formula	symmetry	case	lab value	functional	result
Heusler ScNi2Sn	-	-	a = 6.228 Å (diffraction)	PBEsol	unit-cell parameter a 6.178 Å; crystal density 7.918 g cm⁻³; mean NN distance 2.675 Å
AlBAs2	P-4m2, #115	at 4 GPa	-	PBEsol	unit-cell parameter a 3.597 Å; lattice constant c 5.366 Å; crystal density 4.489 g cm⁻³; mean NN distance 2.187 Å; minimum first-shell distance around As 2.124 Å; longest center-to-vertex distance in the As coordination polyhedron 2.376 Å